Calculated properties

[HSE06] BaCoO2 (space group P3_121, no. 152): largest atomic moment = 2.40 μB, magnetisation = 0.00 T, lead of parallel spins over the best other order = -70 meV per magnetic atom
[r²SCAN] Ti4PdCu (space group Cmmm, no. 65): shear modulus = 53 GPa, Young's modulus = 141 GPa
[LDA] Ga2SnTe (space group I-42d, no. 122): volume = 28.6 Å³/atom
[r²SCAN] Ga2AsSe (space group P4/mmm, no. 123): energy of formation = -0.26 eV/atom
[r²SCAN] Sc2SeS2 (space group Fddd, no. 70): bulk modulus = 59 GPa
[r²SCAN] CoPdP (space group P4/nmm), (001) surface, no spin: work function = 4.03 eV
[an estimate of Ce³⁺'s light (PBEsol ΔSCF and a learned potential's force constants, scaled to measurement)] TlLaP2S6 (space group P2_1/c, no. 14): estimated energy of Ce³⁺'s 5d-4f emission = 3.28 eV
[r²SCAN] rhombohedral BiFeO3 (space group R3c): largest atomic moment = 3.75 μB, magnetisation = 0.00 T, lead of parallel spins over the best other order = -281 meV per magnetic atom; vs observed: ordered moment = 3.9 μB (for Fe, give or take 0.2, including the spin that spreads onto neighbouring oxygen, at 5 K, by inelastic neutron scattering, on a single crystal); BiFeO3 (R3c): saturation magnetisation = 0.03213 T (298 K, weak ferromagnetism of thin film, fields up to 10 kOe, VSM)